[PET-OMAD-S (machine-learned potential)] Pd2PtTe6 in R-3: volume = 23.9 Å³/atom
[PET-OMat-S (machine-learned potential)] MgScCu3Ag in R3m: transverse speed of sound in a polycrystal = 2.446 km/s, elastic Debye temperature = 324.5 K
[B3PW91] Ti2Ir2BiSb in P-4m2: volume = 19.8 Å³/atom
[DFT-PBEsol] ScZrTi2Sb2 in I4mm: volume = 20.1 Å³/atom
[TASK] Rb2ZrCl4Br2 in I4/m (remark: doubtful): electron effective mass = 3.16 m_e
[DFT (LDA)] alpha-quartz SiO2 in P3221: theoretical smallest direct gap = 6.134 eV [lab value: SiO2 (P42/mnm): optical gap 8.75 eV (single crystal, 290 K, optical absorption threshold)]
[r2SCAN+D3(BJ)] BiN2F5 in Immm, keeping the SbN2F5 lattice: mean distance to the nearest neighbour = 1.752 Å, mean distance from the Bi site to its 6 nearest neighbours = 1.983 Å
[DFT-PBEsol] CoNiCu in P4mm: formation energy = 0.10 eV/atom
[TM] orthorhombic Ag3Sn, under uniaxial strain of +1.5% in the [010] direction, other dimensions fixed: density of states within about 0.2 eV of the Fermi level = 0.253 states/eV per atom
[BEEF-vdW] HfNbMn2 in P4/mmm: density of states within about 0.2 eV of the Fermi level = 0.758 states/eV per atom, mean Fermi velocity = 3.748 10⁵ m/s, spin polarisation near the Fermi level = -30.86 %, shear modulus (Hill average) = 81.18 GPa, Young's modulus (Hill average) = 212.8 GPa, elastic constant C11 = 358.9 GPa
[DFT-PBEsol] FeNiF6 in R-3: theoretical band gap = 0.00 eV
[B3PW91] Ga2AlP2As in I-4m2, at 2 GPa: theoretical smallest direct gap = 2.699 eV
[hybrid DFT (HSE06)] Ga2Al2As3Sb in Cmm2, +3% uniaxial strain along [010]: lattice constant a = 8.201 Å, lattice constant b = 8.459 Å, lattice constant c = 5.722 Å, density = 4.517 g/cm³, mean distance to the nearest neighbour = 2.499 Å, shortest distance from Sb to its first shell of neighbours = 2.597 Å
[BEEF-vdW] K2InBiCl6 in R3, +3.38% shear strain between [11-20] and [0001]: energy relative to the unstrained cell = 0.687 meV/atom, shear stress = 0.176 GPa
[TM] PbCaS2 in R-3m: formation energy = -1.42 eV/atom
[DFT-PBEsol] TeO2 in C2 (remark: doubtful: it relaxed to a cell whose proportions differ from the given one's by over 8%): static dielectric constant = 22.5 [lab value: TeO2 (P41212): static permittivity 23.4 (single crystal, 298 K)]